First-principles data

r²SCAN run on A15 V3Ge, substitutional As impurity at the Ge site, 1 out of 8 finished: unit-cell edge length a = 4.733 angstrom, average of the 12 shortest interatomic distances from the doping site = 2.638 angstrom, lattice volume change on a per-atom basis = -0.202 %
r²SCAN run on Zr5InPb3 (P63/mcm), Zn substituting for In, 1 in 4 finished: unit-cell edge length a = 8.870 angstrom, c lattice constant = 6.002 angstrom, average of the 8 shortest interatomic distances from the doping site = 2.844 angstrom, lattice volume change on a per-atom basis = -0.987 %
r2SCAN+rVV10 run on WMo3S6Te2 (P-6m2), substitutional Nb impurity at the Mo site (next to 6 S), 1 out of 9 finished: unit-cell edge length a = 3.263 angstrom, c lattice constant = 25.64 angstrom, average of the 6 shortest interatomic distances from the doping site = 2.458 angstrom, lattice volume change on a per-atom basis = -0.162 %
GGA-PBEsol run on TaTe4 (Cccm), Cr substituting for Ta, 1 in 8 finished: unit-cell edge length a = 9.179 angstrom, b-axis lattice constant = 9.184 angstrom, c lattice constant = 6.778 angstrom, average of the 8 shortest interatomic distances from the doping site = 2.769 angstrom, lattice volume change on a per-atom basis = -0.515 %
GGA-PBEsol run on NiWO4 (nickel tungsten oxide) (P2/c), substitutional Gd impurity at the W site, 1 out of 4 (remark: not the ground state; doubtful) finished: unit-cell edge length a = 4.531 angstrom, b-axis lattice constant = 5.494 angstrom, c lattice constant = 5.081 angstrom, average of the 6 shortest interatomic distances from the doping site = 2.250 angstrom, lattice volume change on a per-atom basis = 1.321 %
r2SCAN+D3(BJ) run on Sn3S4Se2 (C2/m) finished: unit-cell edge length a = 19.29 angstrom, b-axis lattice constant = 3.717 angstrom, c lattice constant = 6.071 angstrom, crystallographic density D_x = 4.902 g/cc, mean NN distance = 2.596 angstrom, conventional-cell β = 90.45 degrees
r²SCAN run on Pb3O4 (Pbam), Li substituting for Pb (site 1 of 2), 1 in 12 finished: unit-cell edge length a = 6.480 angstrom, b-axis lattice constant = 10.08 angstrom, c lattice constant = 3.447 angstrom, average of the 6 shortest interatomic distances from the doping site = 2.307 angstrom, lattice volume change on a per-atom basis = -5.621 %
r²SCAN run on Na2MgH4Se2O10 (P-1), substitutional Pb impurity at the Na site, 1 out of 4 finished: unit-cell edge length a = 5.663 angstrom, b-axis lattice constant = 5.971 angstrom, c lattice constant = 7.328 angstrom, average of the 11 shortest interatomic distances from the doping site = 2.766 angstrom, lattice volume change on a per-atom basis = 4.304 %
r²SCAN run on intermetallic Rh3Co5 (I-4m2) finished: unit-cell edge length a = 3.645 angstrom, c lattice constant = 14.87 angstrom, crystallographic density D_x = 10.14 g/cc, mean NN distance = 2.553 angstrom, average nearest-neighbor distance around Rh (CN = 12) = 2.605 angstrom
r²SCAN run on intermetallic RhSn2 (I4/mcm), substitutional Li impurity at the Sn site, 1 out of 16 finished: unit-cell edge length a = 6.429 angstrom, c lattice constant = 5.673 angstrom, average of the 15 shortest interatomic distances from the doping site = 3.204 angstrom, lattice volume change on a per-atom basis = -0.821 %
GGA-PBEsol run on hexagonal WO3 (P6/mmm), Si substituting for O (site 1 of 2), 5.56% Si finished: unit-cell edge length a = 7.443 angstrom, c lattice constant = 3.779 angstrom, average of the 2 shortest interatomic distances from the doping site = 1.793 angstrom, lattice volume change on a per-atom basis = 0.845 %
r²SCAN run on Hf5Si3 (hafnium silicide) (P-31m), substitutional Mo impurity at the Hf site (8-fold site), 1 out of 30 finished: unit-cell edge length a = 7.846 angstrom, c lattice constant = 5.455 angstrom, average of the 8 shortest interatomic distances from the doping site = 2.708 angstrom, lattice volume change on a per-atom basis = -0.868 %
r²SCAN run on Al2GeS (I-42d) finished: unit-cell edge length a = 5.557 angstrom, c lattice constant = 11.30 angstrom, crystallographic density D_x = 3.019 g/cc, mean NN distance = 2.418 angstrom, minimum distance between any two atoms = 2.417 angstrom
GGA-PBEsol run on intermetallic IrPt6Ag (P4/mmm) finished: unit-cell edge length a = 3.927 angstrom, c lattice constant = 7.807 angstrom, crystallographic density D_x = 20.29 g/cc, mean NN distance = 2.746 angstrom, average nearest-neighbor distance around Pt (CN = 12) = 2.771 angstrom
r²SCAN run on orthorhombic SrGe2, substitutional Ba impurity at the Sr site (9-fold site), 1 out of 8 finished: unit-cell edge length a = 8.879 angstrom, b-axis lattice constant = 6.619 angstrom, c lattice constant = 11.29 angstrom, average of the 9 shortest interatomic distances from the doping site = 3.401 angstrom, lattice volume change on a per-atom basis = 2.071 %
r²SCAN run on intermetallic TiAgAl2 (I-4m2) finished: unit-cell edge length a = 3.903 angstrom, c lattice constant = 8.504 angstrom, crystallographic density D_x = 5.375 g/cc, mean NN distance = 2.760 angstrom, minimum distance between any two atoms = 2.760 angstrom
r²SCAN run on infinite-layer CaCuO2, substitutional Ru impurity at the Cu site, 1 out of 8 finished: unit-cell edge length a = 3.870 angstrom, c lattice constant = 3.165 angstrom, average of the 4 shortest interatomic distances from the doping site = 1.935 angstrom, lattice volume change on a per-atom basis = 1.949 %
r²SCAN run on intermetallic TiTa3Co8 (P-4m2), substitutional vanadium impurity at the Ta site (next to 12 Co and 4 Ta), 1 out of 6 finished: unit-cell edge length a = 4.749 angstrom, c lattice constant = 6.694 angstrom, average of the 16 shortest interatomic distances from the doping site = 2.797 angstrom, lattice volume change on a per-atom basis = -1.030 %
r²SCAN run on cubic perovskite BaMoO3, substitutional Se impurity at the Mo site, 1 out of 8 finished: unit-cell edge length a = 4.047 angstrom, lattice volume change on a per-atom basis = 0.697 %
r²SCAN run on intermetallic Ta2NbIr (P42/mmc) finished: unit-cell edge length a = 5.160 angstrom, c lattice constant = 5.110 angstrom
r²SCAN run on Ta3W2Mo4 (P-3m1), Hf substituting for Ta (14-fold site), 1 in 12 finished: unit-cell edge length a = 4.522 angstrom, c lattice constant = 8.332 angstrom, average of the 14 shortest interatomic distances from the doping site = 2.982 angstrom, lattice volume change on a per-atom basis = 0.344 %
r²SCAN run on W (Pm-3n), La substituting for W (12-fold site), 3.12% La finished: unit-cell edge length a = 5.088 angstrom, average of the 12 shortest interatomic distances from the doping site = 2.959 angstrom, lattice volume change on a per-atom basis = 2.088 %
r²SCAN run on HfZr4C5 (hafnium zirconium carbide) (C2/m), substitutional Ti impurity at the Zr site (site 1 of 2), 1 out of 12 finished: unit-cell edge length a = 5.725 angstrom, b-axis lattice constant = 3.305 angstrom, c lattice constant = 13.63 angstrom, average of the 6 shortest interatomic distances from the doping site = 2.289 angstrom, lattice volume change on a per-atom basis = -1.395 %
r²SCAN run on MnFe5PtPd (Amm2), Au substituting for Pd, 1 in 4 finished: unit-cell edge length a = 3.060 angstrom, b-axis lattice constant = 8.391 angstrom, c lattice constant = 8.303 angstrom, average of the 14 shortest interatomic distances from the doping site = 2.776 angstrom, lattice volume change on a per-atom basis = 0.609 %
r²SCAN run on intermetallic Sr3Ru4Sn4 (I-42m) finished: unit-cell edge length a = 8.118 angstrom, c lattice constant = 8.118 angstrom
r²SCAN run on Cd3ZnSSe3 (Pm) finished: unit-cell edge length a = 6.891 angstrom, b-axis lattice constant = 4.171 angstrom, c lattice constant = 7.319 angstrom
r²SCAN run on RbZn2BO3Br2 (R32) finished: unit-cell edge length a = 4.986 angstrom, c lattice constant = 29.46 angstrom; vs observed: a = 4.982, c = 29.2 Å (single crystal, 293 K, single-crystal X-ray diffraction)
HSE run on ZnN2H4Te (P21) finished: unit-cell edge length a = 4.220 angstrom, b-axis lattice constant = 6.985 angstrom, c lattice constant = 7.659 angstrom; vs observed: a = 4.222, b = 6.906, c = 7.303 Å (powder, X-ray diffraction, on the paper's own axes)
r²SCAN run on intermetallic TaRuCu2 (I4/mmm) finished: unit-cell edge length a = 3.639 angstrom, c lattice constant = 8.170 angstrom
r²SCAN run on HfZr3S8 (hafnium zirconium sulfide), 2D form finished: unit-cell edge length a = 7.356 angstrom, thickness excluding van der Waals radii = 2.879 angstrom
HSE run on K2CuCoH6 (potassium copper cobalt hydride) (P-3m1) finished: unit-cell edge length a = 5.612 angstrom, c lattice constant = 4.721 angstrom, crystallographic density D_x = 2.666 g/cc, mean NN distance = 1.852 angstrom, minimum distance between any two atoms = 1.563 angstrom
HSE run on t-HfO2, substitutional Fe impurity at the Hf site, 6.25% Fe substitution finished: unit-cell edge length a = 3.578 angstrom, c lattice constant = 5.236 angstrom, average of the 4 shortest interatomic distances from the doping site = 1.796 angstrom, lattice volume change on a per-atom basis = 1.072 %